Simulation summary

hexagonal tantalum disilicide / vdW-DF3-opt2 / heat of formation: -0.47 eV per atom [experimental value: formation enthalpy = -28.5 kcal/mol (hexagonal, 298 K)]
layered LiCoO2 in R-3m / r²SCAN+D4 / heat of formation: -1.78 eV per atom [experimental value: formation enthalpy = -1.757 eV/atom (powder, 298 K, high-temperature oxide melt drop solution calorimetry)]
Nowotny–Juza lithium zinc phosphide / DFT (r2SCAN) / heat of formation: -0.66 eV per atom
orthorhombic SbO2 (antimony tetroxide) in Pna21 / PET-OMat (a learned potential that was trained on PBE), at its own relaxed structure and not DFT's / heat of formation: -1.36 eV per atom [experimental value: formation enthalpy = -907.5 kJ/mol for Sb2O4, or -1.568 eV/atom (cervantite, 298.15 K)]
hexagonal Pb3Sc5 in P63/mcm / MACE-MPA-0 (a learned potential that was trained on PBE), at its own relaxed structure and not DFT's / heat of formation: -0.47 eV per atom [experimental value: formation enthalpy = -490.4 kJ/mol, or -0.6353 eV/atom (high-temperature direct synthesis calorimetry)]
CaC2-type potassium superoxide / SCAN / heat of formation: -0.95 eV per atom [experimental value: formation enthalpy = -285 kJ/mol, or -0.985 eV/atom (298 K)]
beta-sodium disulfide in P63/mmc / r²SCAN+D3 / heat of formation: -1.04 eV per atom [experimental value: formation enthalpy = -398 kJ/mol (powder, 298.15 K, experimental value quoted from the National Bureau of Standards tables)]
monoclinic SmPO4 (samarium phosphate) in P21/c / hybrid DFT (HSE06) / heat of formation: -3.15 eV per atom [experimental value: formation enthalpy = -1966 kJ/mol (monazite, powder, 298.15 K, high temperature drop solution calorimetry)]
orpiment (arsenic trisulfide) / MS2 / heat of formation: -0.18 eV per atom [experimental value: formation enthalpy = -85.8 kJ/mol (α, orpiment, 298.15 K)]
L12-ordered IrMn3 / r²SCAN+D4 / heat of formation: -0.37 eV per atom
InZr2C MAX phase / r²SCAN+D4 / heat of formation: -0.84 eV per atom
tetragonal ZnNa2Ge2Se6 in I4/mcm / AM05 / heat of formation: -0.61 eV per atom
B2 GaRu / BEEF-vdW / heat of formation: -0.27 eV per atom [experimental value: formation enthalpy = -70.8 kJ/mol, or -0.367 eV per atom (give or take 0.024, by direct synthesis calorimetry)]
monoclinic Ba(IO3)2·H2O in C2/c / optB86b-vdW / heat of formation: -1.16 eV per atom [experimental value: formation enthalpy = -1337 kJ/mol for Ba(IO3)2(H2O), or -1.155 eV/atom (monoclinic, 298 K)]
orthorhombic CuLa3O2S3 in Pnma / optB88-vdW / heat of formation: -2.62 eV per atom
B2 RuTi in Pm-3m / vdW-DF3-opt2 / heat of formation: -0.76 eV per atom [experimental value: formation enthalpy = -154 kJ/mol (calorimetry)]
monoclinic lithium zirconate / PET-MAD (a learned potential that was trained on r²SCAN), at its own relaxed structure and not DFT's / heat of formation: -2.97 eV per atom [experimental value: formation enthalpy = -1762 kJ/mol (298 K, Kubaschewski's thermochemical tables)]
tetragonal AgLaSb2 in P4/nmm / DFT (PBEsol) / heat of formation: -0.78 eV per atom
CsYHgSe3 in Cmcm / B3LYP / heat of formation: -1.41 eV per atom
cubic Eu3S4 (europium(II,III) sulfide) in I-43d / LAK / heat of formation: -2.08 eV per atom
wulfenite (PbMoO4) in I41/a / LAK / heat of formation: -2.11 eV per atom [experimental value: formation enthalpy = -1.817 eV/atom (wulfenite, 298.15 K)]
rhombohedral bismuth telluride / r²SCAN+rVV10, corrected for spin-orbit coupling / heat of formation: -0.19 eV per atom [experimental value: formation enthalpy = -78.24 kJ/mol (298 K)]
Heusler SnVNi2 in Fm-3m / DFT (PBE) / heat of formation: -0.11 eV per atom
orthorhombic BiTaO4 (bismuth tantalate) in Pnna / rev-vdW-DF2 / heat of formation: -2.37 eV per atom